First-principles data

When Ag1 P1 Se1 (space group Pnma, orthorhombic) is calculated with PBEsol, the Debye temperature Θ_D from the average sound velocity is 207.1 K.
We ran LDA on Ge1 Li4 N6 Sn1 Sr3 (space group Cm, monoclinic) and found that its effective mass of electrons is 0.28 m_e.
We ran HSE06+D3(BJ) on seleninyl difluoride (SeOF₂) (space group P1, triclinic) (at 3 GPa) and found that its computed direct gap E_g,dir is 6.104 eV.
When Mg2 Se1 Te2 Zn1 (space group I4̄m2, tetragonal) is calculated with LDA, the directionally averaged hole effective mass (harmonic mean) is 0.315 m_e.
We ran HSE06 on Au1 Pt3 (space group Pmmm, orthorhombic) and found that its near-Fermi-level density of states (DOS, window half-width ≈ 0.2 eV) is 0.916 states/eV per atom and its mean Fermi speed is 4.202 10⁵ m/s.
When Co1 Pd5 (space group P6̄2m, hexagonal) is calculated with PBEsol, the atomic volume is 14.1 Å³ per atom.
When Cl1 Na1 O2 (space group C2/c, monoclinic) (+1% uniaxial strain along [001]) is calculated with r2SCAN, the atomic volume is 14.8 Å³ per atom.
We ran PBEsol on half-Heusler TaIrSn and found that its effective mass of electrons is 0.27 m_e.
We ran LDA on Al1 Au1 Pd2 (space group P4/mmm, tetragonal) and found that its ΔH_f is -0.64 eV/atom.
When V2In (space group I4/mmm) (+3% uniaxial strain along [001]) is calculated with r2SCAN, the atomic volume is 16.1 Å³ per atom.
We ran PBEsol on Al1 Ga2 In1 (space group P4/mmm, tetragonal) (remark: without LO-TO splitting) and found that its highest Γ-point phonon frequency is 197 1/cm.
We ran r²SCAN+rVV10 on Al2 Au2 Se1 Te3 (space group P3m1, trigonal) (remark: doubtful: it relaxed to a cell whose proportions differ from the given one's by over 8%) and found that its lowest zone-centre optic mode frequency (negative when imaginary) is 14.38 1/cm.
We ran r2SCAN on Cu2ZnSiS4 (space group Pmn21) (+1.5% biaxial strain in the (001) plane) and found that its atomic volume is 18.3 Å³ per atom. Experimentally, unstrained Cu2ZnSiS4 (Pmn21) has a volume of 18.26 Å³/atom (296 K, diffraction).
We ran SOGGA on Mg2Zn4S5Te (space group P3) and found that its computed band-gap energy is 2.15 eV.
We ran HSE06 on Ga2 Pd1 Ru1 (space group Fm3̄m, cubic) and found that its computed band-gap energy is 0.00 eV.
When Al1 Ga1 In3 P5 (space group Cm, monoclinic) is calculated with PBEsol, the ΔH_f is -0.31 eV/atom.